Calculated properties

crystal & space group & method & cell volume per atom [Å^3/atom] & measured \\
\hline
Bi2ZnB2O7 & #32 & optB86b-vdW & 12.2 & volume 12.13 Å³/atom (293 K, diffraction) \\
barium nickel tungsten oxide Ba$_{2}$NiWO$_{6}$ & #225 & HSEsol & 12.7 & volume 13.12 Å³/atom (diffraction) \\
cesium magnesium tin selenide Cs$_{2}$MgSn$_{3}$Se$_{8}$ & #19 & LAK & 35.7 & volume 33.29 Å³/atom (293 K, diffraction) \\
RbBO$_{2}$ & #167 & BEEF-vdW & 17.4 & volume 16.12 Å³/atom (293 K, diffraction) \\
orthorhombic BaH$_{2}$ & - & HSE06 & 18.4 & volume 18.54 Å³/atom (diffraction) \\
Ti$_{2}$GeC MAX phase & - & OFR2 & 13.2 & - \\
intermetallic LaIr$_{3}$ & #166 & r2SCAN & 18.6 & - \\
Er2CdS4 & Fd-3m & r2SCAN & 24.7 & volume 24.42 Å³/atom (diffraction) \\